[SevenNet-0 (machine-learned potential)] PtFe(10-10) surface in R-3m, rhombohedral, slab thickness = 3.9 Å: surface energy per unit area = 1.56 J/m²
[hybrid DFT (HSE06)] ordered SnS0.5Se0.5(11-20) surface in R-3m, rhombohedral, slab thickness = 8.4 Å: EA = 3.56 eV
[PBE+D3(BJ)] ordered InTe0.5Se0.5 in R3m, rhombohedral, free-standing 2D crystal, 3-layer-thick film: harmonic mean of the directional hole effective masses = 1.247 m_e
[DFT-LDA] L12 Ni3Fe in Pm-3m, (111) surface, 8.1 Å film: electron work function = 5.10 eV
[revPBE] rutile (TiO2), neutral Li interstitial (Li_i), 24-site supercell: calculated max. energy gap near EF = 2.075 eV, calculated energy separation between the highest filled and lowest empty states = 0.000 eV [experiment: undoped TiO2 (rutile, P42/mnm): band gap = 3.0 eV]
[DFT (PBE)] B33 ZrNi(010) surface, slab thickness = 9.9 Å: density of states N(E) averaged over approximately EF ± 0.2 eV = 0.897 states/eV per atom
[DFT (PBEsol)] InGaZnO4 in R3m, F substituting for O (next to 1 Ga and 3 In), 1 in 16 (remark: doubtful: it includes the strain energy of another functional's geometry): ΔE_sub = -0.10 eV
[DFT (PBEsol)] VSi2 in P3112, trigonal, neutral vacancy on the vanadium sublattice (v_V), 27-site supercell: density of states N(E) averaged over approximately EF ± 0.4 eV = 0.428 states/eV per atom
[DFT (PBE)] PbCdTe2 in R-3m, neutral Pb-on-Te antisite, 28-atom cell: density of states N(E) averaged over approximately EF ± 0.4 eV = 0.253 states/eV per atom
[revPBE] HfZrCN in R3m, rhombohedral, Mo at the Hf position (Mo_Hf), on 1 of 7 sublattice sites: density of states N(E) averaged over approximately EF ± 0.4 eV = 0.232 states/eV per atom
[DFT (PBE)] Ga3Al2P5 in Cm, (010) surface, 5.7 Å film: ionization potential = 5.52 eV
[SevenNet-l3i5 (machine-learned potential)] delafossite AgInO2(10-10) surface, slab thickness = 4.8 Å: surface energy per unit area = 1.19 J/m²
[DFT (r2SCAN)] Cs2PtH3F3 in Fmm2, (110) surface, 9.3 Å film: EA = 2.77 eV
[DFT-LDA] Cd2Mg2S3Se in Pmm2, orthorhombic: calculated max. energy gap near EF = 1.592 eV, calculated energy separation between the highest filled and lowest empty states = 1.592 eV
[DFT-LDA] GaS in R-3m, rhombohedral (remark: doubtful: it includes the strain energy of another functional's geometry): E_form = -0.74 eV per atom [experiment: GaS (P63/mmc): formation enthalpy = -209.3 kJ/mol (298 K)]
[DFT (PBEsol)] ordered In0.5Al0.5Sb in Pmn21, orthorhombic: mass density = 5.032 g/cm³, average distance from each atom to its closest neighbor = 2.701 Å, a-axis lattice constant = 4.474 Å, length of lattice vector b = 7.733 Å, lattice constant c = 7.351 Å, Al–neighbour distance averaged over the 4 closest atoms = 2.687 Å
[DFT (PBEsol)] InAlO3(100) surface in C2/m, monoclinic, slab thickness = 12.6 Å: average distance from each atom to its closest neighbor = 1.849 Å, distance between the top and bottom atomic planes of the slab = 10.46 Å, minimum interatomic distance = 1.753 Å
[DFT (r2SCAN)] Pb4S2SeTe(100) surface in C2/m, monoclinic, slab thickness = 14.1 Å: surface energy per unit area = 0.39 J/m²
[DFT (r2SCAN)] C15 ZrV2 in Fd-3m: density of states N(E) averaged over approximately EF ± 0.4 eV = 1.690 states/eV per atom
[DFT (PBE)] CaF2 in Fm-3m, cubic: a-axis lattice constant = 5.511 Å, mass density = 3.098 g/cm³, average distance from each atom to its closest neighbor = 2.387 Å, Ca–neighbour distance averaged over the 8 closest atoms = 2.387 Å [experiment: a = 5.46 Å (host lattice for dilute Eu2+ doping), density = 3.18 g/cm³ (cubic, 293 K)]
[DFT (r2SCAN)] Pb4Te2SSe in Pmmm, orthorhombic: mass density = 7.821 g/cm³, average distance from each atom to its closest neighbor = 3.145 Å, a-axis lattice constant = 4.474 Å, length of lattice vector b = 6.332 Å, lattice constant c = 8.956 Å, S–neighbour distance averaged over the 6 closest atoms = 3.130 Å
[DFT (r2SCAN)] nisbite (NiSb2), (010) slab, slab thickness = 9.4 Å: electron work function = 4.67 eV
[WC] ordered Cs0.5K0.5F in P4/mmm, tetragonal (remark: doubtful): harmonic mean of the directional hole effective masses = 1.565 m_e
[DFT (r2SCAN)] Ti2V2GeSi7 in C2, monoclinic, Cu at the Si position (Cu_Si) (next to 5 Si, 3 Ti and 2 V), 14.3% Cu doping: density of states N(E) averaged over approximately EF ± 0.4 eV = 0.487 states/eV per atom
[DFT-LDA] α-GeSe in Pnma, orthorhombic, free-standing 2D crystal, 2-layer-thick film: ionization potential = 4.78 eV [experiment: GeSe (orthorhombic layered, Pnma): ionisation energy = 5.48 eV (XPS)]
[DFT (PBEsol)] FeAlF5(100) surface in Immm, orthorhombic, slab thickness = 9.0 Å: EA = 4.33 eV
[DFT (PBEsol)] ordered Si0.375Ge0.625 in Pmm2, orthorhombic, neutral vacancy on the Ge sublattice (V_Ge) (site 2 of 4), biaxial ε∥ = +0.75% in (100) ({110} in cubic indices), 32 atoms/cell, Ge-rich chemical potentials (remark: doubtful): E_form = 2.67 eV
[r2SCAN+rVV10] Ru2PtNi(010) surface in C2/m, monoclinic, slab thickness = 5.4 Å: density of states N(E) averaged over approximately EF ± 0.2 eV = 1.739 states/eV per atom
[DFT-LDA] ordered GaTe0.5Se0.5 in R3m, rhombohedral, free-standing 2D crystal, 2-layer-thick film: electron effective mass = 0.13 m_e
[DFT (PBEsol)] ordered HgS0.5Se0.5 in P3m1, trigonal: lowest q = 0 optical phonon frequency ν_opt (minus sign if imaginary) = 20.74 cm^-1
[PBE+D3(BJ)] MoTe2 in P21/m: a-axis lattice constant = 6.335 Å, length of lattice vector b = 3.471 Å, lattice constant c = 13.27 Å, mass density = 8.016 g/cm³, average distance from each atom to its closest neighbor = 2.729 Å, interaxial angle β in the conventional cell = 94.00 deg [experiment: a = 6.328, b = 3.477 Å (1T' monoclinic, 300 K, monoclinic setting, neutron powder diffraction, on the paper's own axes), density = 7.67 g/cm³ (β, monoclinic)]
[PET-MAD-S 1.6 (machine-learned potential)] ZrPtSi2(100) surface in Pmn21, orthorhombic, slab thickness = 6.1 Å: surface energy per unit area = 1.48 J/m²